First-principles data

With vdW-DF2, we obtain for α-CO a volume of 21 Å³ per atom.
With PET-MAD-S 1.6 (machine-learned potential), we obtain for MgBeSe₂ [P3m1] a volume of 22 Å³ per atom.
Calculations on GeBiSe3 [R-3] with LDA yield a volume of 26 Å³ per atom.
Calculations on AlGaS₂Te [Pmm2] with GGA-PBEsol yield a volume of 25 Å³ per atom.
Calculations on double perovskite LiLa₂TaO₆ (at 6 GPa) with HSE yield a volume of 12 Å³ per atom.
Calculations on In₂Ga₅N₇ [R3m] with r²SCAN yield a volume of 13 Å³ per atom.
With r²SCAN+D3(BJ), we obtain for rhombohedral As₂Te₃ (+0.8% uniaxial strain along [0001]) a volume of 28 Å³ per atom. Experimentally, unstrained As2Te3 (C2/m) has a volume of 28.25 Å³/atom (diffraction).
Calculations on C₁₂Cl₈N₄S₂ [C2/m] with rVV10 yield a volume of 16 Å³ per atom.
With HSE, we obtain for Mg₂Pt₄B [Cmmm] (at 12 GPa) a volume of 14 Å³ per atom.
With r²SCAN, we obtain for Hf₂CrAg [P4/mmm] a volume of 18 Å³ per atom.
With LDA, we obtain for cubic Mn₃B₇O₁₃Br (spins parallel) a volume of 9 Å³ per atom. Experimentally, Mn3B7O13Br (Pca21) has a volume of 9.70 Å³/atom (diffraction).
Calculations on ZrCoNi₆ [P4/mmm] with EAM (force field) yield a volume of 12 Å³ per atom.